Computed values

According to r²SCAN, Sc6AsPS4 in Pmmn, orthorhombic (m/n superlattice, m = 2, n = 2) has a D_calc of 3.777 g/cm^3, a mean nearest-neighbor separation of 2.624 Å, a length of lattice vector a of 3.742 Å, a b-axis length of 5.273 Å, a cell parameter along the c axis of 22.45 Å and a mean bond length at the As site for 6-fold coordination of 2.655 Å.
According to GGA-PBEsol, MnSnNi6 in P4/mmm (1 + 1 superlattice) has a D_calc of 9.406 g/cm^3, a mean nearest-neighbor separation of 2.488 Å, a length of lattice vector a of 3.615 Å, a cell parameter along the c axis of 7.101 Å, a mean bond length at the Mn site for 12-fold coordination of 2.496 Å and a mean bond length at the Sn site for 12-fold coordination of 2.588 Å.
At the r²SCAN level, Ga2Pt2NiTi in Amm2, orthorhombic shows a D_calc of 12.36 g/cm^3, a mean nearest-neighbor separation of 2.574 Å, a length of lattice vector a of 3.904 Å, a b-axis length of 3.888 Å, a cell parameter along the c axis of 11.26 Å and a mean bond length at the Ga site for 12-fold coordination of 2.713 Å.
At the r²SCAN level, BaCuAs in P63/mmc shows a D_calc of 6.077 g/cm^3, a mean nearest-neighbor separation of 2.807 Å, a length of lattice vector a of 4.341 Å, a cell parameter along the c axis of 9.237 Å and a mean bond length at the As site for 3-fold coordination of 2.506 Å. When BaCuAs (P63/mmc) is measured, a = 4.372 Å (X-ray diffraction).
At the GGA-PBEsol level, FePtCo2Mn4Pd4 in P1 (4 + 4 superlattice) (remark: doubtful) shows a D_calc of 10.82 g/cm^3, a mean nearest-neighbor separation of 2.512 Å, a length of lattice vector a of 4.539 Å, a b-axis length of 6.437 Å, a cell parameter along the c axis of 10.66 Å and a mean bond length at the Mn site for 12-fold coordination of 2.613 Å.
At the r²SCAN level, WC-type TaC in P-6m2 shows a D_calc of 13.88 g/cm^3, a mean nearest-neighbor separation of 2.270 Å, a length of lattice vector a of 3.050 Å, a cell parameter along the c axis of 2.865 Å and a mean bond length at the Ta site for 6-fold coordination of 2.270 Å. Measurements on TaC (fcc, Fm-3m) find a density of 14.48 g/cm³.
At the r²SCAN level, ordered RhAl0.5Ga0.5 in Fm-3m, cubic (m/n superlattice, m = 1, n = 1) shows a D_calc of 9.401 g/cm^3, a mean nearest-neighbor separation of 2.589 Å, a length of lattice vector a of 5.979 Å, a mean bond length at the Al site for 8-fold coordination of 2.589 Å and a mean bond length at the Ga site for 8-fold coordination of 2.589 Å.
According to GGA-PBEsol, Co3Mn in P4/mmm, tetragonal has a D_calc of 8.691 g/cm^3, a mean nearest-neighbor separation of 2.427 Å, a length of lattice vector a of 2.782 Å, a cell parameter along the c axis of 5.720 Å and a mean bond length at the Co site for 8-fold coordination of 2.428 Å.